## SrRuRhAs2 in #119
PET-MAD-S 1.6 (machine-learned potential) results
remark: without LO-TO splitting
maximum zone-center phonon frequency (no LO-TO splitting): 264 1/cm

## NaLiS in #131
HSE06 results
theoretical band gap: 4.15 eV

## BaMgAg2Zn in Imm2
LDA (VWN) results
electronic density of states near the Fermi level (within about 0.2 eV): 0.481 states/eV per atom

## GaAl2PAs2 in #119, (001) in-plane biaxial strain of +3.6%
PBEsol results
lattice strain Δd/d0 of the (001) planes: -3.747 %

## MoWS4 in #187
r2SCAN+D3(BJ) results
cell parameter a: 3.168 Å
c-axis length: 12.38 Å
density ρ: 6.298 g/cm³
mean nearest-neighbour distance: 2.402 Å
average distance d_avg from S to the 3 nearest atoms: 2.402 Å

## CaGe in #63, (001) in-plane biaxial strain of -3%
PBEsol results
min. optical phonon freq. at Γ (imag. as negative): 104.7 1/cm

## CrWPt2 in C2/m
PET-OMat-S (machine-learned potential) results
maximum phonon frequency at Γ (simulation cell): 222.6 1/cm

## CsTlTeSe4 in #8
r2SCAN results
mean atomic volume: 33.9 A^3/atom

## InPCl6 in #149
HSE06+D3 results
theoretical band gap: 3.67 eV

## BaPt2Ga2 in I4/mmm
PBEsol results
E_f: -0.76 eV atom⁻¹

## SrPt2Ag3 in #191
HSE06 results
electronic density of states near the Fermi level (within about 0.2 eV): 0.217 states/eV per atom

## Cd6TeSe5 in #157
TM results
CBM effective mass: 0.08 m0

## Sc3VO4Cl4 in Fmm2
HSE06+D3(BJ) results
largest atomic spin magnetic moment: 1.647 μB

## Ir3RhP4S4 in R3
HSE06+BSE results
n(589 nm) with excitonic effects: 4.114

## CaPtCu4 in P-6m2
PBEsol results
room-temperature resistivity: 8.0 micro-ohm cm

## Sn2CuO2Cl2 in #12
HSE06 results
theoretical band gap: 1.36 eV

## K2HfF4Br2 in #12
DD-PBE0 results
theoretical band gap: 8.87 eV

## Ga3Sb2As in #2
HSE06 results
mean atomic volume: 27.1 A^3/atom

## HfRhNiCu in Pmmm, -0.8% biaxial strain in the (001) plane
r2SCAN+rVV10 results
mean atomic volume: 13.5 A^3/atom

## Au3Ag2In in #187
WC results
mean atomic volume: 18.0 A^3/atom

## SrCuPF in #129
PET-MAD-S 1.6 (machine-learned potential) results
bulk modulus K: 75 GPa

## GaAl2N3 in Immm, at 2 GPa
PBEsol+SOC results
theoretical band gap: 2.73 eV
experiment: GaAl2N3 (alloy, P63mc): band gap = 4.87 eV (film, optical transmittance and reflectance)

## SiGe4C in #156, at p = 6 GPa
r2SCAN results
min. optical phonon freq. at Γ (imag. as negative): 64.57 1/cm

## Ge3Se in #63
r2SCAN results
E_f: 0.33 eV atom⁻¹

## TiNbZn4 in #216
MACE-MPA-0 (machine-learned potential) results
min. optical phonon freq. at Γ (imag. as negative): 93.90 1/cm

## Ir2PtNi in #119, (001) in-plane biaxial strain of +1.5%
AM05 results
mean atomic volume: 13.5 A^3/atom

## In5PBi2Sb2 in #160, using the Ga5PBi2Sb2 cell parameters
HSE06 results
theoretical band gap: 0.00 eV

## InPS3Se in P1
PET-OMAD-S+D3(BJ) (machine-learned potential) results
remark: without LO-TO splitting
maximum zone-center phonon frequency (no LO-TO splitting): 540 1/cm

## Co3PtNi2 in #156
HSE06 results
remark: doubtful: the cell isn't fully relaxed
E_f: -0.14 eV atom⁻¹

## Sc3AlN4 in #139, at p = 5 GPa
PBEsol results
mean atomic volume: 10.4 A^3/atom

## PtIn2 in #225, (111) in-plane biaxial strain of +1.2%
LDA results
min. optical phonon freq. at Γ (imag. as negative): 144.8 1/cm

## Hf3TiN4 in #123
mBEEF results
mean atomic volume: 10.9 A^3/atom